First-principles data

## tetragonal Sc2Rh (I4/mmm, #139)
r²SCAN results
maximum local moment m_max: 0.25 μB
magnetisation μ_0M: 0.22 T
modulus of the electron spin polarization P(E_F): 59 %
energy of the lowest non-ferromagnetic order relative to the ferromagnetic state: 9.9 meV per magnetic atom

## NaY(CO3)2 (Pmc21)
HSE06 results
calculated min. direct gap: 5.82 eV
density: 3.34 g/cc
signed distance to the hull of all other phases (positive above): 23 meV per atom

## tetragonal ZrGa2Si (I4/mmm, #139)
r²SCAN results
density: 6.45 g/cc
cohesive energy: 4.40 eV atom⁻¹
DOS(E_F): 0.484 per eV per atom

## orthorhombic Mg2VO3 (Pmma, #51), transition: Néel
HSE06 fit to orders, Monte Carlo results
remark: from a model that lacks a coupling along its rows
T_N from exchange constants fitted to HSE06 energies of spin configurations: 175 K

## rhombohedral NiMoN2 (R3m, #160), double counting: fixed, bands: r2scan, kelvin: 600
r2SCAN+DMFT at 600 K with a fixed double counting results
minimum of the magnetic-ion character at the VBM and at the CBM (DMFT, 0 if gapless or if the gap is set by a wide band): 0.00 %

## hexagonal NbCrMnGaC2 (P-6m2, #187)
PBEsol results
bulk modulus: 198 GPa

## monoclinic Sc5MgSi (P2/m, #10)
r²SCAN results
maximum local moment m_max: 0.47 μB
magnetisation μ_0M: 0.00 T
modulus of the electron spin polarization P(E_F): 0.00 %

## hexagonal HfTi2O5 (P63/mmc, #194)
r2SCAN+U results
E_form: -3.2 eV atom⁻¹

## orthorhombic NaLaTc2O6 (Pmn21, #31)
HSE06 results
net spin moment: 0.0 μB/atom

## orthorhombic Mn4SiB2 (Cmmm, #65)
r²SCAN results
density: 6.16 g/cc
signed distance to the hull of all other phases (positive above): 124 meV per atom
cohesive energy: 4.57 eV atom⁻¹
DOS(E_F): 0.43 per eV per atom

## rhombohedral CuZn2MnInO5 (R3m, #160)
r2SCAN+U results
calculated min. direct gap: 0.77 eV

## Mn4Al2B4O12Te (I-42m), (312) surface
r2SCAN+U results
surface formation energy: 1.1 J/m^2

## CuInXeBr4 (P3)
r2SCAN+rVV10 results
net spin moment: 0.0 μB/atom

## BaCuScTe3 (Cmcm)
r2SCAN+rVV10 results
bulk modulus: 45 GPa

## orthorhombic magnesium aluminium oxide (Imma, #74), treated as non-magnetic
HSE06 results
volume: 9 Å^3/atom
lab value: MgAl2O4 (Fd-3m): volume = 9.45 Å³/atom (diffraction)

## orthorhombic ZrV2O6 (Pbca, #61)
r2SCAN+U results
density: 5.07 g/cc
signed distance to the hull of all other phases (positive above): 30 meV per atom

## orthorhombic Ti2VFe3Ge3 (Pnma, #62)
r²SCAN results
remark: the magnetic order is undecided
maximum local moment m_max: 2.47 μB
magnetisation μ_0M: 0.00 T
modulus of the electron spin polarization P(E_F): 0.00 %
energy of the lowest non-ferromagnetic order relative to the ferromagnetic state: -1 meV per magnetic atom

## trigonal SrGe4 (P-3m1, #164)
r2SCAN+rVV10 results
net spin moment: 0.0 μB/atom

## Hf2TaFe8Al (P-4m2), (103) surface
r²SCAN results
surface formation energy: 2.5 J/m^2

## monoclinic ScSbSe2 (Pm, #6)
r2SCAN+rVV10 results
density: 5.04 g/cc
signed distance to the hull of all other phases (positive above): 69 meV per atom
cohesive energy: 4.33 eV atom⁻¹
DOS(E_F): 0.04 per eV per atom

## trigonal Bi2Se5 (P-3, #147)
r2SCAN+rVV10 results
net spin moment: 0.0 μB/atom

## monoclinic PtSc2ZrO6 (C2/m, #12)
r²SCAN results
volume: 12 Å^3/atom

## BaCoN (Cmcm)
PBEsol results
bulk modulus: 53 GPa

## tetragonal Cr2GeO6 (P42/mnm, #136), bands: r2scan, kelvin: 600
r2SCAN+DMFT on the frontier bands at 600 K results
instantaneous local magnetic moment along one axis from DMFT on the frontier bands: 1.99 μB